Computed values

Compound & Symmetry & System & Functional & Remark & Result & observed \\
\hline
orthorhombic ReCoB & Pnma & - & PBE & - & cell length a 5.608 Å; lattice constant b 3.295 Å; unit-cell edge length c 6.486 Å & a = 5.648, b = 3.221, c = 6.554 Å (diffraction, on the paper's own axes) \\
monoclinic In2Ge2O7 & - & under uniaxial strain of -1.5% in the [001] direction & PBEsol & - & first-shell Ge bond distance (max.) 1.764 Å; mean ε_trans 0.539 % & - \\
cubic SiC & F-43m & fixed GeC cell & PBEsol & - & Hill-averaged Poisson ratio 0.044; longitudinal sound speed in the polycrystalline material 10.75 km s⁻¹; polycrystalline transverse sound velocity 7.423 km s⁻¹; Debye characteristic temperature from elastic data 1052 K & SiC (P63mc): transverse speed of sound 7.62 km/s (ceramic, pressureless sintered Regular Hexoloy, residual porosity, density 3.152 g/cm3, ultrasonic); unstrained SiC (3C, F-43m): Debye temperature 1200 K; unstrained SiC (cubic, F-43m): longitudinal speed of sound 11.2 km/s; unstrained SiC (β, F-43m): Poisson's ratio 0.17 \\
monoclinic TiGe3O8 & C2/m & - & PBE & - & static dielectric constant κ 29 & - \\
rhombohedral Ta4Nb3C7 & R3m & - & vdW-DF-C09 & doubtful: it includes the strain energy of another functional's geometry & heat of formation -0.7 eV atom⁻¹ & - \\
orthorhombic GdCo2SiC & Cmcm & - & PBE+U & - & V/N 13 Å³ per atom & - \\
orthorhombic ScPb2TaO6 & Pmm2 & Pmm2 ordering, 67% unlike pairs & PBE & doubtful & hole effective mass (harmonic mean over directions) 0.697 m0 & - \\
rhombohedral Hf2Mo2C3 & R3m & +2% (11-20) biaxial strain & PBE & - & V/N 13 Å³ per atom & - \\
cubic MoC & - & fixed NbC cell & r2SCAN & - & net magnetization 0.0 μ_B/atom & - \\
tetragonal TiCo2Al2 & I4/mmm & +2% (001) biaxial strain & EAM (force field) & - & total energy per atom referenced to zero strain 1.720 meV per atom; ⟨σ∥⟩ (tension positive) 0.862 GPa & - \\
Sr2RuSnO6 & P4/mmm & - & PBE & - & V/N 13 Å³ per atom & - \\
tetragonal ordered Hf0.5Ti0.5O2 & P4/mmm & - & PBE & - & calculated band gap 1.4 eV & Hf0.5Ti0.5O2 (orthorhombic, Pbcn): optical gap 3.42 eV (film, as deposited, indirect allowed transition, XPS Hf:Ti 0.48:0.52, optical absorption) \\
AlBN2 & P-6m2 & at 1.5 GPa & PBE+D3(BJ) & - & V/N 12 Å³ per atom & - \\
orthorhombic Li2MnF4 & Cmmm & - & PBE+U & - & net magnetization 0.7 μ_B/atom & - \\
tetragonal SnSi2Ge3 & I-4m2 & +1% (001) biaxial strain & PET-OMat-S (machine-learned potential) & without LO-TO splitting & highest optical phonon frequency at Γ 364 1/cm & - \\
cubic ZrSe2 & Fm-3m & - & LDA & - & V/N 23 Å³ per atom & - \\
trigonal Sn4GeS5Se5 & P3m1 & - & PET-OMat-S+D3(BJ) (machine-learned potential) & - & bulk modulus K 35 GPa & - \\
cubic KBaZrNbO6 & F-43m & +1.6% (001) biaxial strain & SCAN & - & calculated band gap 2.7 eV & - \\
orthorhombic MnS & Cmc2_1 & - & r²SCAN+rVV10 & - & largest local magnetic moment (spin contribution) 4.161 μB & MnS (Fm-3m): ordered moment 4.54 μB (powder, for Mn, 4.2 K, neutron diffraction) \\
orthorhombic TaVN2 & Pmm2 & - & PBEsol & doubtful: it includes the strain energy of another functional's geometry & heat of formation -1.3 eV atom⁻¹ & - \\
monoclinic Ge5Si7 & Cm & - & HSE06 & - & calculated band gap 1.1 eV & - \\
cubic VPtSi & F-43m & - & MACE-MPA-0 (machine-learned potential) & - & V/N 16 Å³ per atom & - \\
epsilon-FeSi & - & under uniaxial strain of +0.8% in the [111] direction & r2SCAN & without LO-TO splitting & highest optical phonon frequency at Γ 488 1/cm & unstrained FeSi (cubic B20, P213): highest zone-centre phonon 436 cm⁻¹ (Raman scattering) \\
rhombohedral ScAlO3 & R3c & - & LDA & without LO-TO splitting & highest optical phonon frequency at Γ 715 1/cm & - \\
hexagonal ordered In0.5Ga0.5N & P-6m2 & - & PBE & - & calculated band gap 0.0 eV & In0.5Ga0.5N (alloy, wurtzite, P63mc): band gap 1.75 eV (film, 295 K, optical absorption) \\
anatase TiO2 & - & under uniaxial strain of -2% in the [001] direction & GFN1-xTB (tight binding) & - & wavenumber of the lowest-lying optical phonon at the Brillouin zone centre (negative if imaginary) 29.29 1/cm & - \\
orthorhombic In2AlSbAs2 & Imm2 & - & PBE & - & heat of formation -0.2 eV atom⁻¹ & - \\
tetragonal LiFeAs & P4/nmm & under uniaxial strain of +0.5% in the [001] direction & rev-vdW-DF2 & - & calculated band gap 0.0 eV & - \\
cubic Cs2CdPbF6 & Fm-3m & - & LDA & - & GH 22.84 GPa; Young's modulus E in the Hill approximation 61.57 GPa; single-crystal elastic constant C11 132.8 GPa; single-crystal elastic constant C12 34.85 GPa; single-crystal elastic constant C44 12.93 GPa & - \\
rhombohedral GaAlO3 & R3c & - & GW (G₀W₀@PBE) & - & calculated band gap 5.7 eV & GaAlO3 (alloy, R-3c): band gap 6.45 eV (film, XPS energy-loss onset) \\
InGa2AlO6 & R3 & +1% biaxial strain in the (0001) plane, other dimensions held & r²SCAN+D3(BJ) & - & calculated minimum direct band gap 2.972 eV & - \\
Cu7Zn & P2/m & +1.6% biaxial strain in the (001) plane & PW91 & - & electronic DOS g(EF) 0.286 states/eV per atom & - \\